1. tetragonal titanium(IV) oxide in P42/nmc: GW (G0W0@PBE) calculated E_gap 3.87 eV [observed: TiO2 (anatase, I41/amd): band gap = 3.23 eV]
2. trigonal ordered W0.5Mo0.5Se1.5Te0.5 in P3m1, under biaxial strain of +0.8% in the (0001) plane: HSE06@PBE calculated minimum direct band gap 1.430 eV
3. orthorhombic CaCd2S3 in Cmmm: PET-MAD-S 1.6 (machine-learned potential) volume per atom 24.3 Å³ per atom
4. GaSb in Immm: WC (remark: doubtful: it includes the strain energy of another functional's geometry) total energy per atom referenced to the zinc-blende (B3) structure 131.6 meV/atom
5. monoclinic Pd2NiPtGe4 in Pm: DFT-PBEsol lattice parameter a 5.611 Å, b-axis lattice constant 3.584 Å, lattice constant c 6.076 Å, mass density 10.29 g/cm³, average nearest-neighbor distance ⟨dNN⟩ 2.437 Å, ∠(a, c) of the conventional cell 90.06 degrees
6. monoclinic ordered CoGe0.5Si0.5 in P21: CHGNet 0.3.0+D3(BJ) (machine-learned potential) volume per atom 11.2 Å³ per atom
7. trigonal ScTaP2 in P-3m1: PET-MAD-S 1.6 (machine-learned potential) formation enthalpy -1.18 eV atom⁻¹
8. monoclinic IrCS4 in P21/c, uniaxial strain ∥ [100]: +1.5%: DFT-PBEsol lattice parameter a 7.041 Å, b-axis lattice constant 5.663 Å, lattice constant c 5.696 Å, mass density 5.179 g/cm³, average nearest-neighbor distance ⟨dNN⟩ 1.895 Å, distance from carbon to the closest atom in its first coordination shell 1.575 Å
9. monoclinic ordered Ga0.25Al0.75N in C2/m, under biaxial strain of -1% in the (001) plane: SevenNet-0+D3(BJ) (machine-learned potential) volume per atom 9.9 Å³ per atom
10. trigonal ordered Mg0.25Zn0.75O in P3m1, under biaxial strain of -1% in the (0001) plane: HSE06@PBE calculated minimum direct band gap 2.994 eV [observed: Mg0.25Zn0.75O (alloy, wurtzite, P63mc): band gap = 3.8 eV (film, 300 K, optical absorption)]
11. monoclinic In4N3Cl3 in Cm, under biaxial strain of +1% in the (001) plane: PET-MAD-S 1.6+D3(BJ) (machine-learned potential) volume per atom 20.6 Å³ per atom
12. monoclinic ZrSi3O8 in C2: r2SCAN+rVV10 (remark: doubtful) harmonic average of the effective mass of holes over crystal directions 2.362 m_0
13. orthorhombic Cu2SeSO8 in Amm2, under biaxial strain of -3% in the (001) plane: DFT-PBEsol largest Se–ligand distance in the first coordination shell 1.694 Å, lattice strain perpendicular to the (001) planes 2.761 %
14. rhombohedral zinc germanium dinitride in R3m: PBE+D3 elastic stiffness c44 66.91 GPa
15. rhombohedral Mg5ZnS6 in R3: DFT-PBE frequency of the lowest Γ-point optical mode (negative values denote imaginary frequencies) 83.30 cm^-1
16. monoclinic CuNiGe2O6 in C2/c: DFT-r2SCAN largest single-site spin moment (m_max) 1.710 μB